Calculated properties

Au3La3Sb4 (space group I-43d, no. 220) | r2SCAN | density 9.33 g/cm³ | energy above competing phases -69 meV/atom | cohesive energy 4.30 eV/atom
NiSi2 (space group Fm-3m), (110) surface, slab: large | BEEF-vdW, on RPBE's structures | adsorption energy of S by BEEF-vdW -1.42 eV
Zr3O (space group R-3c, no. 167), interstitial C | r2SCAN | binding energy of one added C atom 1.52 eV | volume that one added C atom takes up 4.2 Å³ | change of the cell's net moment with one C atom added 0.00 μB
Ga4Na2O7 (space group P-31m, no. 162) | TASK | theoretical excess of the least direct gap over the band gap in TASK 0.03 eV
TiBa4N4 (space group P-1, no. 2) | r2SCAN | bulk modulus 57 GPa
HoFeSi3 (space group Cmmm) | r2SCAN | density 6.13 g/cm³ | energy above competing phases 75 meV/atom | states at Fermi level 0.41 per eV per atom
M-YTaO4 (space group C2/c) | r2SCAN | electronic permittivity 4.30 | lowest optical vibration at Γ 116 cm⁻¹ | highest vibration at Γ, with the longitudinal shift 829 cm⁻¹
RuNi7O16 (space group P-3m1, no. 164) | r²SCAN+U+rVV10 | volume 9.9 Å³ per atom
Ho2MgTe4 (space group Fd-3m), temperature: 300 | r2SCAN | lattice thermal conductivity in its best direction at 300 K by the Boltzmann equation in r2SCAN 3.30 W/(m K) | mean lattice thermal conductivity with one isotope of each element at 300 K by the Boltzmann equation in r2SCAN 3.33 W/(m K) | share of the heat-carrying phonons' scattering that is by four-phonon collisions at 300 K by the Boltzmann equation in r2SCAN 13.9 % | free path beyond which half of the heat is carried at 300 K by the Boltzmann equation in r2SCAN 109.0 nm | lattice thermal conductivity along a at 300 K by the Boltzmann equation in r2SCAN 3.30 W/(m K) | lattice thermal conductivity along b at 300 K by the Boltzmann equation in r2SCAN 3.30 W/(m K)
FeTi7F24 (space group P-1) | r²SCAN+U | shear modulus 23 GPa | Young's modulus 45 GPa
ReTiHf (space group Imma, no. 74), (031) facet | r2SCAN | work function 3.48 eV
IrScBa2O6 (space group Fm-3m, no. 225), neutral O-site vacancy | r²SCAN with the RPA's correction | energy of a vacancy of O with the RPA's correction 3.84 eV
Bi2O2Se (space group I4/mmm, no. 139) | r2SCAN | distance from the electrons' edge to the other spin's 0.00 eV | electrons' distance to the next band at their edge 3.95 eV | holes' least distance to the next band, among the states near their edge 0.15 eV | hole mass in the lightest direction 0.49 mₑ | hole mass in the heaviest direction 16.9 mₑ | distance from the holes' edge to the other spin's 0.00 eV [experimental value: hole mass 0.3 m_e (single crystal, transverse, ARPES)]
OsCd16Hg15O16Se16 (space group P1, no. 1) | r2SCAN | volume 21.5 Å³ per atom
BaCu2O2 (space group I41/amd) | r2SCAN | net moment 0.00 μB per atom
NiNdGe2 (space group Cmcm, no. 63), (001) facet, nonmagnetic calculation | r2SCAN | surface energy 1.12 J/m²
NiHg12Mg3Se16 (space group Fmm2, no. 42) | r²SCAN+rVV10 | volume 27.8 Å³ per atom
TiHf2O6 (space group Pbcn, no. 60) | r²SCAN+rVV10 | volume 11.3 Å³ per atom
CrCu2S4 (space group P-42m, no. 111), neutral S-site vacancy | r²SCAN+rVV10 | change of the net moment by a vacancy 0.00 μB
AlNb4C3 (space group P63/mmc, no. 194), neutral Al-site vacancy | r2SCAN | change of the net moment by a vacancy 0.00 μB
MnLiI3 (space group C2/m, no. 12) | r²SCAN+rVV10 | volume 35.1 Å³ per atom
ReSbO6 (space group R-3) | HSE06 | theoretical band gap 3.06 eV
In4As3P (space group Pmm2, no. 25) | r²SCAN+rVV10 | energy of formation -0.36 eV per atom
Zn4KP3 (space group R-3m, no. 166) | HSE06 | theoretical least direct gap 1.42 eV
AgLa5Se8 (space group I-4, no. 82) | r²SCAN+rVV10 | energy of formation -2.10 eV per atom
Zn2Y2Te (space group R-3m, no. 166), (01-12) facet | r2SCAN | work function 3.66 eV
Sr3Li4Si2N6 (space group C2/m, no. 12) | r²SCAN+rVV10 | depth of the self-trapped hole's level 0.64 eV | hole self-trapping energy 0.02 eV
Nb5Ba2O9 (space group P4/mmm, no. 123) | r2SCAN | elongation of the equilibrium shape 1 | flatness of the equilibrium shape 1.19 | share of the equilibrium shape on its main form of face 40.1 % | mean surface energy of the equilibrium shape 1.35 J/m² | formation energy of a 5 nm particle -2.665 eV per atom | sphericity of the equilibrium shape 0.88
Zn4AuRh3 (space group Pmmm, no. 47), (001) facet | the study of adsorption in the RPA (on RPBE's orbitals and structures) | energy of CO on one atom less that at its best other site, in the RPA -0.31 eV | energy of H on one atom less that at its best other site, in the RPA 0.34 eV
NdCrO3 (space group Pnma), (100) surface, against: GaAs | r²SCAN+U+rVV10 (remark: 4f levels left out) | semilocal ionisation energy 5.63 eV | semilocal electron affinity 2.67 eV
Sc2ON (space group R-3m, no. 166), (10-17) facet | r²SCAN+rVV10 | work function 2.69 eV
tetragonal SrTiO3 (space group I4/mcm) | HSE06 | theoretical least direct gap 3.39 eV | theoretical band gap with spin-orbit coupling 3.37 eV [experimental value: band gap 3.26 eV (perovskite, single crystal, 3 K, optical absorption), band gap 3.25 eV (perovskite, single crystal, 8 K, time-gated photoluminescence)]